{"formula": "Ge4SnSiN8", "sg": "P1", "xc": "DFT-PBE", "remark": "doubtful", "hole effective mass mh* harmonically averaged over directions [m0]": 1.435}
{"formula": "C1 V2", "case": "film, in (10-10) orientation,, approximately 10 Å thick, with Ta on the outermost V sites", "xc": "DFT-PBEsol", "average distance from each atom to its closest neighbor [angstrom]": 2.010, "thickness between the outermost atoms [angstrom]": 8.988, "distance from a substituent to the closest unsubstituted atom of the slab [angstrom]": 2.064}
{"formula": "B1 LiCl", "case": "(110) surface, 3.6 Å thick film", "experimental value": "bulk LiCl (NaCl structure, Fm-3m): band gap = 9.5 eV (approximate value)", "xc": "HSE06+D3(BJ)", "computed minimum direct band gap [eV]": 6.456}
{"formula": "Al1 Ga1 P2", "sg": "No. 160", "case": "(11-20) surface, 7.7 Å thick film", "xc": "HSEsol", "ionisation energy [eV]": 6.1}
{"formula": "Co1 Fe1", "sg": "No. 65", "case": "(010) surface, 16.1 Å thick film", "xc": "DFT-PBE", "density of electronic states g(E) within roughly 0.2 eV on either side of the Fermi level [states/eV per atom]": 0.876, "spin polarization near EF [%]": -64.67, "maximum spin magnetic moment on a single atom [μ_B]": 2.879}
{"formula": "Al8 As7 Sb1", "sg": "No. 5", "xc": "DFT-PBEsol", "heat of formation [eV/atom]": -0.4}
{"formula": "Cl3 Ge1 I3 In1 Tl1", "sg": "No. 160", "xc": "revPBE", "remark": "doubtful: it includes the strain energy of another functional's geometry", "enthalpy of mixing ΔH_mix from the R3m end members Tl2GeCl3I3 and In2GeCl3I3 [meV atom⁻¹]": -0.210}
{"formula": "Pt1 Rh1", "sg": "No. 123", "case": "(110) surface, 11.6 Å thick film", "xc": "DFT-PBEsol", "density of electronic states g(E) within roughly 0.2 eV on either side of the Fermi level [states/eV per atom]": 1.781}
{"formula": "Hf1 Pt1 S2 Se2", "sg": "No. 44", "case": "(110) surface, 15.8 Å thick film", "xc": "BLYP", "ionisation energy [eV]": 5.4}
{"formula": "Ca1 H4 Mg1", "sg": "No. 11", "case": "(100) surface, 11.5 Å thick film", "xc": "HSE06@PBE", "ionisation energy [eV]": 6.5}
{"formula": "N1 Sc3 Se3", "sg": "No. 189", "case": "neutral antisite scandium on the selenium sublattice, relative to the pure elements, supercell of 28 atoms", "xc": "MACE-MPA-0 (machine-learned potential)", "remark": "doubtful: it includes the strain energy of another functional's geometry", "defect formation enthalpy ΔHf [eV]": 1.5}
{"formula": "AlIn2GaO6", "sg": "R3", "xc": "DFT-PBEsol", "density ρ [g/cc]": 6.454, "average distance from each atom to its closest neighbor [angstrom]": 1.976, "lattice parameter a [angstrom]": 5.232, "lattice constant c [angstrom]": 13.75, "In–neighbour distance averaged over the 6 closest atoms [angstrom]": 2.180, "Al–neighbour distance averaged over the 6 closest atoms [angstrom]": 1.949}
{"formula": "orthorhombic PtSi", "sg": "Pnma", "case": "(010) surface, 9.0 Å film", "experimental value": "bulk PtSi (B31, Pnma): band gap = 0 eV (a metal, no gap)", "xc": "r2SCAN+rVV10", "computed energy band gap [eV]": 0.0}
{"formula": "Ge3Si2C", "sg": "Imm2", "case": "(100) surface, 7.2 Å film", "xc": "PBE+D3", "γ_surf [J/m^2]": 1.0}
{"formula": "Be1 O4 Te1", "sg": "No. 82", "case": "neutral tellurium vacancy defect, 30-atom host supercell", "xc": "r2SCAN+D3(BJ)", "total spin moment per cell [μ_B]": 2, "maximum spin magnetic moment on a single atom [μ_B]": 0.313}
{"formula": "Ge2 Mo1 Si2 W1", "sg": "No. 12", "case": "(100) surface, 16.0 Å thick film", "xc": "optB86b-vdW", "remark": "doubtful: it includes the strain energy of another functional's geometry", "γ_surf [J/m^2]": 2.1}
{"formula": "briartite (Cu2FeGeS4)", "case": "germanium-site aluminum, 1 out of 4", "xc": "SevenNet-0 (machine-learned potential)", "remark": "not the ground state", "substitution energy E_sub [eV]": -1.8}
{"formula": "CsCl-type NiMn", "case": "(110) surface, 6.1 Å thick film", "xc": "revPBE", "density of electronic states g(E) within roughly 0.2 eV on either side of the Fermi level [states/eV per atom]": 0.715, "spin polarization near EF [%]": -21.79, "maximum spin magnetic moment on a single atom [μ_B]": 3.880}
{"formula": "Al2 In1 P3", "sg": "No. 156", "case": "(11-20) surface, 8.0 Å thick film", "xc": "DFT-PBE", "electron affinity [eV]": 4.1}
{"formula": "YFe2Si2", "sg": "I4/mmm", "experimental value": "a = 3.91, c = 9.92 Å (powder)", "xc": "DFT-PBEsol", "lattice parameter a [angstrom]": 3.917, "lattice constant c [angstrom]": 9.441}
{"formula": "Cr2 Mo1 Si6", "sg": "No. 21", "case": "neutral chromium vacancy defect, relative to the pure elements, supercell of 36 atoms", "xc": "PET-OMat-S (machine-learned potential)", "defect formation enthalpy ΔHf [eV]": 2.6}
{"formula": "Au1 Cu2 Ti1", "sg": "No. 123", "xc": "BLYP", "density of electronic states g(E) within roughly 0.2 eV on either side of the Fermi level [states/eV per atom]": 0.762, "mean Fermi velocity ⟨vF⟩ [10⁵ m/s]": 2.659, "spin polarization near EF [%]": 25.98, "maximum spin magnetic moment on a single atom [μ_B]": 0.419}
{"formula": "Ga1 Li1 O2", "sg": "No. 141", "case": "(001) surface, 8.5 Å thick film", "xc": "DFT-PBEsol", "ionisation energy [eV]": 5.6}
{"formula": "Al1 In1 N2", "sg": "No. 156", "case": "neutral nitrogen self-interstitial, relative to the pure elements, supercell of 36 atoms", "xc": "PET-OMat-S (machine-learned potential)", "defect formation enthalpy ΔHf [eV]": 2.8}